According to r²SCAN, Pb₃S₅Zn₂ (space group R3̄m, No. 166) has a m_e* of 0.25 m₀.

At the GGA-PBEsol level, AsCaSn₂ (space group P4/mmm, No. 123) (keeping the CaSn₂Sb lattice) shows a theoretical band gap of 0.00 eV.

According to HSE, As₂SSc₃ (space group Immm, No. 71) (under biaxial strain of -2% in the (100) plane) (remark: without LO-TO splitting) has a highest optical phonon frequency at Γ of 313 1/cm.

At the GGA-PBEsol level, Cu₂InPd (space group P4/mmm, No. 123) shows a volume of 14.3 Å^3/atom.

At the r²SCAN level, KLiSe₂Zn (space group I4̄m2, No. 119) shows a theoretical density of 3.855 g/cc, a ⟨d_NN⟩ of 2.714 angstrom, a cell parameter a of 4.101 angstrom, a unit-cell parameter c of 13.80 angstrom and a mean bond length between the Se site and its 4 nearest neighbours of 2.512 angstrom.

At the GGA-PBEsol level, Mn₂Sb₂Sr (space group I4/mmm, No. 139) (at 0.5 GPa) (remark: without LO-TO splitting) shows a highest optical phonon frequency at Γ of 219 1/cm.

At the GGA-PBEsol level, LuTaO4 (space group I41/a) shows an average high-frequency dielectric constant of 4.797, a zero-frequency electronic refractive index (directional average) of 2.190 and a n_e − n_o of -0.059. Experimentally, LuTaO4 (M'-type fergusonite, P2/a, P2/c) has an electronic permittivity of 4.18 (ceramic, 300 K, infrared reflectivity fit).

At the LDA level, Ba2MgB2O6 (space group R-3m) shows a formation energy per atom of -3.09 eV atom⁻¹.

According to vdW-DF-cx, FGaSe (space group R3m, No. 160) (at 6 GPa) has a volume of 18.6 Å^3/atom.

At the HSE level, theta-Al₂O₃ (uniaxial strain ∥ [010]: -0.5%) shows a theoretical band gap of 6.60 eV. Experiment gives unstrained Al2O3 (θ, C2/m) a band gap of 7.4 eV.

At the PET-MAD-S 1.6 (machine-learned potential) level, Au₅Pt (space group C2/m, No. 12) (at 8 GPa) shows a softest optical mode frequency at q = 0 (negative if unstable) of 62.47 1/cm.

At the MS-PBEl level, NiRuZn₂ (space group P4/mmm, No. 123) shows a formation energy per atom of -0.02 eV atom⁻¹.

At the r²SCAN level, Al₄GaPSb₄ (space group R3m, No. 160) shows a cell parameter a of 4.264 angstrom, a unit-cell parameter c of 52.29 angstrom, a theoretical density of 4.210 g/cc and a ⟨d_NN⟩ of 2.574 angstrom.

At the HSE level, In₂LiNaSe₄ (space group I4̄, No. 82) (keeping the NaLiGa₂Se₄ lattice) shows a theoretical min. direct gap of 2.690 eV.

According to HSE, RaSrSTe (space group R3m) (+1% uniaxial strain along [0001]) has a theoretical min. direct gap of 2.947 eV.

According to GGA-PBEsol, K4Ba4AsP3 (space group P-43m) has a n_e − n_o of 0.000.